Calculated properties

rVV10 gives orthorhombic CClN in Pmmn, no. 59 (1.5 GPa) a volume of 17.2 Å³ per atom. Experimentally, CClN (Pmmn) at ambient pressure has a volume of 21.63 Å³/atom (diffraction).